Calculated properties

| Compound | Space group | System | Theory | Remark | Result | experiment |
|---|---|---|---|---|---|---|
| Sn2Sb | I41/amd | (100) surface | r²SCAN+rVV10 | - | work function 4.3 eV | - |
| C3 Si1 V6 | P21/m | - | DFT (r2SCAN) | - | magnetic moment 0.0 μB per atom | - |
| BaCa2Sn3Te3O18 | P312 | temperature: 300 | Boltzmann equation in r²SCAN | - | mean lattice thermal conductivity at 300 K by the Boltzmann equation in r2SCAN 5.78 W/(m K); lattice thermal conductivity in r2SCAN at 300 K in the worst direction 2.60 W/(m K); ratio of the lattice thermal conductivity in r2SCAN at 300 K in the best direction to that in the worst 2.8; mean width of the phonons, as a share of their frequency, in r2SCAN at 300 K 1.0 %; share of the lattice thermal conductivity that is tunnelling between modes at 300 K by the Boltzmann equation in r2SCAN 4.70 % | - |
| Cd1 Cs1 Rb1 Sn1 Te4 | P-42c | - | r²SCAN+rVV10 | - | density 5.34 g/cm³; energy above competing phases 1 meV/atom; cohesive energy 2.86 eV/atom | - |
| Cu2 Hg1 Sn1 Te4 | I-42m | - | DFT (r2SCAN) | - | magnetic moment 0.0 μB per atom | - |
| boron oxyfluoride (BOF) | Pnma | element: O, hole: whole | DFT (r2SCAN) | - | distance of the first peak above the first inflection 0.4 eV | - |
| In1 Sb1 Te1 | Pnma | - | rev-vdW-DF2 | - | formation energy -0.2 eV per atom | - |
| MnVS3 | P21/m | - | DFT (r2SCAN) | - | volume 18 Å³ per atom | - |
| perovskite LuGaO3 | Pnma | - | DFT (r2SCAN) | - | formation energy -3.0 eV per atom | - |
| Ti4O7 | P1 | gap: own, wavelength: 589, thickness: 30 | r²SCAN+U with independent particles and r²SCAN+U's gap, where absorption reaches 1 per μm | by direct transitions alone, 0.05 eV above the indirect gap | photon energy at which absorption reaches 1 per μm 0.66 eV | - |
| Heusler Fe2VAl | - | temperature: 300, mass of: Al, mass: 69.7 | Boltzmann equation in PET-MAD, on a structure that the potential relaxed and DFT didn't, with Al's mass set to 69.7 | - | mean lattice thermal conductivity at 300 K by the Boltzmann equation in a learned potential, with one element's mass changed 58.96 W/(m K); lattice thermal conductivity in its best direction at 300 K by the Boltzmann equation in a learned potential, with one element's mass changed 58.96 W/(m K); lattice thermal conductivity in its worst direction at 300 K by the Boltzmann equation in a learned potential, with one element's mass changed 58.96 W/(m K); ratio of the best direction's lattice thermal conductivity to the worst's at 300 K by the Boltzmann equation in a learned potential, with one element's mass changed 1.00; mean lattice thermal conductivity with one isotope of each element at 300 K by the Boltzmann equation in a learned potential, with one element's mass changed 63.09 W/(m K); mean width of the phonons, as a share of their frequency, at 300 K by the Boltzmann equation in a learned potential, with one element's mass changed 0.20 % | - |
| Ba1 Ca1 Fe1 N2 | C2/m | - | Boltzmann equation in r²SCAN | - | share of the lattice thermal conductivity that is tunnelling between modes at 300 K by the Boltzmann equation in r2SCAN 1.91 %; mean width of the phonons, as a share of their frequency, in r2SCAN at 300 K 1.9 % | - |
| O7 Ti1 V2 | Cmmm | - | r²SCAN+U | - | density 2.96 g/cm³; energy above competing phases 50 meV/atom | - |
| Cs2 Sn1 Te4 Zn1 | Cc | - | r²SCAN+rVV10 | - | volume 41 Å³ per atom | - |
| tantalum disilicide (TaSi2) | I4/mmm | - | DFT (PBEsol) | - | volume 14 Å³ per atom | TaSi2 (P6422): volume = 14.47 Å³/atom (diffraction) |
| alpha-molybdenum trioxide | - | - | r²SCAN+rVV10 | - | lattice thermal conductivity in its best direction at 300 K by the Boltzmann equation in r2SCAN 12.27 W/(m K) | - |
| MgPo | R-3m | start: r²SCAN, carriers: electrons | G₀W₀@r²SCAN, with spin-orbit coupling where it matters, at 300 K | - | density-of-states mass of the electrons by G0W0 0.04 mₑ | - |
| H4 Mg3 O1 | P-3m1 | - | r²SCAN+rVV10 | - | bulk modulus 35 GPa | - |
| BaTiTeO6 | Pmc21 | (011) surface | r²SCAN+rVV10 | may be polar | surface energy 1.4 J/m² | - |
| Al1 B6 Mg1 Ru1 | Pbam | - | DFT (r2SCAN) | - | volume 9 Å³ per atom | - |
| Al2 C5 N2 Si5 | R3m | temperature: 300, grain: 20 | r²SCAN+rVV10 | - | lattice thermal conductivity in its best direction at 300 K by the Boltzmann equation in r2SCAN 277.06 W/(m K); mean lattice thermal conductivity with one isotope of each element at 300 K by the Boltzmann equation in r2SCAN 262.21 W/(m K); share of the heat-carrying phonons' scattering that is by four-phonon collisions at 300 K by the Boltzmann equation in r2SCAN 1.4 %; free path beyond which half of the heat is carried at 300 K by the Boltzmann equation in r2SCAN 213.2 nm; lattice thermal conductivity along a at 300 K by the Boltzmann equation in r2SCAN 277.06 W/(m K); lattice thermal conductivity along b at 300 K by the Boltzmann equation in r2SCAN 277.06 W/(m K) | - |
| LiPtAl2 | Fm-3m | - | DFT (PBEsol) | - | magnetic moment 0.0 μB per atom | - |
| Ge1 O6 Zr2 | Pbcn | - | DFT (r2SCAN) | - | calculated band gap 4.5 eV | - |
| silver chloride (AgCl) | P63/mmc | - | DFT (r2SCAN) | - | formation energy -0.6 eV per atom | AgCl (Fm-3m): formation enthalpy = -127 kJ/mol (298.15 K) |
| Cs4 Se7 Si4 Te3 | Cc | - | r²SCAN+rVV10 | - | formation energy -0.9 eV per atom | - |
| rock-salt scandium antimonide | Fm-3m | - | r²SCAN+rVV10 | - | formation energy -1.1 eV per atom | formation enthalpy = -224 kJ/mol, or -1.161 eV/atom (298 K, direct synthesis calorimetry) |
| B8 Na1 Y1 | Cmmm | - | DFT (r2SCAN) | - | formation energy -0.4 eV per atom | - |
| Al1 Mn2 N4 P1 | I-4 | - | hybrid DFT (HSE06) | - | calculated band gap 2.9 eV | - |
| (20-1) O7 Sc2 Ti2 surface | C2/m | - | DFT (r2SCAN) | - | surface energy 1.1 J/m² | - |
| Al1 F6 Tl1 | Fm-3m | - | DFT (r2SCAN) | - | density 4.64 g/cm³; energy above competing phases 65 meV/atom; cohesive energy 4.22 eV/atom | - |
| Co2 K1 P2 | I4/mmm | - | DFT (r2SCAN) | - | volume 18 Å³ per atom | - |
| ErPd5As | P4/mmm | - | r²SCAN with the coupling to phonons | - | Sommerfeld coefficient γ in r2SCAN 4.94 mJ/(mol K²) | - |